Formula; Symmetry; System; Theory; Remark; Result; measured
ordered Hf0.4Zr0.6Se2; C2/m; 2D sheet, layer count 1; rVV10; -; CBM depth below vacuum 5.19 eV; -
Be2CdZn2Se5; R3m; neutral cadmium vacancy, 40-atom supercell, elemental reference states; r²SCAN+D4+SOC; doubtful: it includes the strain energy of another functional's geometry; ΔEf 2.65 eV; -
BaAu2GaAl; I-4m2; neutral Al-on-Ba antisite, 25-atom cell, from the pure elements; DFT (PBEsol); -; ΔEf 2.77 eV; -
PtCu6Zn; P4/mmm; neutral zinc on the copper site (site 1 of 2), simulation box of 32 atoms; DFT (r2SCAN); -; near-Fermi-level density of states (DOS, window half-width ≈ 0.4 eV) 0.274 states/eV per atom; -
ZrTiCoPd(110) surface; P4mm; d_slab = 8.3 Å; hybrid DFT (HSE06); -; work function Φ 3.80 eV; -
BaMg3; Fm-3m; (110) surface, 22.0 Å film; N12-SX; -; near-Fermi-level density of states (DOS, window half-width ≈ 0.2 eV) 0.490 states/eV per atom; -
Zn2TiO4; P4322; Hf substituting for Ti, 1 in 4; DFT (PBEsol); -; substitution energy E_sub -0.70 eV; -
FeB2O4; C2/c; neutral O vacancy (3-fold site), 28-atom cell; hybrid DFT (HSE06); not the ground state; "calculated max. energy gap near EF 3.201 eV; calculated gap between the highest occupied and lowest unoccupied levels 3.201 eV; net magnetic moment of the simulation cell (spin only) 16 Bohr magnetons; maximum local spin moment 3.616 Bohr magnetons"; -
In3AsSb2; Cm; neutral antimony self-interstitial, simulation box of 24 atoms; vdW-DF2; -; near-Fermi-level density of states (DOS, window half-width ≈ 0.4 eV) 0.393 states/eV per atom; -
Ba4CaAl5Sn; P-6m2; neutral barium self-interstitial, 33-atom supercell, elemental reference states; hybrid DFT (HSE06); doubtful: it includes the strain energy of another functional's geometry; ΔEf 2.42 eV; -
Ni2GaP(001) surface; P21/c; d_slab = 7.8 Å; DFT (r2SCAN); -; "mean distance to the closest neighbouring atom 2.229 Å; slab thickness between the outermost nuclei 7.207 Å; shortest nearest-neighbor distance 2.155 Å"; -
ScPd14Zn; P4/mmm; gold-on-palladium substitution (site 2 of 5), doped with 7.14% gold; hybrid DFT (HSE06); -; near-Fermi-level density of states (DOS, window half-width ≈ 0.4 eV) 0.666 states/eV per atom; -
YF3; P-3c1; (0001) surface, 10.4 Å film; HISS+SOC; -; valence band maximum below the vacuum level 11.23 eV; -
W; Pm-3n; Pb substituting for W (12-fold site), 1 in 32; optB86b-vdW; doubtful: it includes the strain energy of another functional's geometry; substitution energy E_sub 3.37 eV; -
MoIr2Co(100) surface; I4/mmm; d_slab = 5.7 Å; vdW-DF-cx; -; work function Φ 4.77 eV; -
ordered Mg0.5Cd0.5Te; Pmn21; neutral magnesium vacancy, simulation box of 32 atoms; hybrid DFT (HSE06); doubtful: the cells may be in different spin or electronic states, so their differences needn't come from the stated change; calculated max. energy gap near EF 1.915 eV; -
BaBr2; P31m; -; PBEsol+D3; -; "calculated max. energy gap near EF 3.708 eV; calculated gap between the highest occupied and lowest unoccupied levels 3.708 eV"; -
MgRh2Al; P4/mmm; (110) surface, 10.6 Å film; SCAN+rVV10; doubtful: it includes the strain energy of another functional's geometry; E_surf 2.36 J m-2; -
Sr4RuFe3O12; P4/mmm; neutral Ru-on-Fe antisite (site 1 of 3), 40-atom cell, from the pure elements; optPBE-vdW; doubtful: it includes the strain energy of another functional's geometry; ΔEf 1.02 eV; -
Rb2TeCl6(101) surface; I4/m; d_slab = 11.8 Å; DFT (PBEsol); -; CBM depth below vacuum 3.55 eV; -
gamma′-GaSe; -; 2D sheet, 3 monolayers; TASK; -; valence band maximum below the vacuum level 5.49 eV; GaSe (P-6m2): ionisation energy 5.4 eV (ultraviolet photoemission in ultrahigh vacuum)
Ti4ZnAl11; P4mm; cadmium-on-aluminum substitution (site 4 of 7), doped with 9.09% cadmium; TASK; -; near-Fermi-level density of states (DOS, window half-width ≈ 0.4 eV) 0.351 states/eV per atom; -
AgPbI3; Cmc21; -; rev-vdW-DF2; -; mean atomic volume 39.6 A^3/atom; -
Ge3SiC; Cm; aluminum-on-silicon substitution (next to 1 C), doped with 7.14% aluminum; GFN1-xTB (tight binding); -; near-Fermi-level density of states (DOS, window half-width ≈ 0.4 eV) 0.086 states/eV per atom; -
In7Sn3; P63mc; cadmium-on-indium substitution (6-fold site), substituted fraction x = 1/28; PET-OMat-S (machine-learned potential); -; substitution energy E_sub 0.02 eV; -
LaYCu4O8; I-4; -; MACE-MPA-0 (machine-learned potential); -; mean atomic volume 11.8 A^3/atom; -
Pb7Bi4Se13; P-1; neutral Cu interstitial, 48-atom cell, from the pure elements; DFT (r2SCAN); -; ΔEf 1.11 eV; -
VCrMoMn3; I4/mmm; -; TM; doubtful; "spin polarization near the Fermi level 44.20 %; maximum local spin moment 2.977 Bohr magnetons"; -
TiMoCN; P-3m1; neutral titanium vacancy (next to 6 C), simulation box of 32 atoms; hybrid DFT (HSE06); -; near-Fermi-level density of states (DOS, window half-width ≈ 0.4 eV) 0.209 states/eV per atom; -
La3SnO3; P-1; arsenic-on-oxygen substitution (site 3 of 3), substituted fraction x = 1/12; r²SCAN+rVV10; doubtful: it includes the strain energy of another functional's geometry; substitution energy E_sub 4.47 eV; -
CaAuAs; P31m; neutral Au vacancy, 27-atom cell, from the pure elements; PBEsol+D3(BJ); doubtful: it includes the strain energy of another functional's geometry; ΔEf 0.94 eV; -
YMoO3; Pnma; (001) surface, 10.4 Å film; DFT (r2SCAN); not the ground state; E_surf 1.57 J m-2; -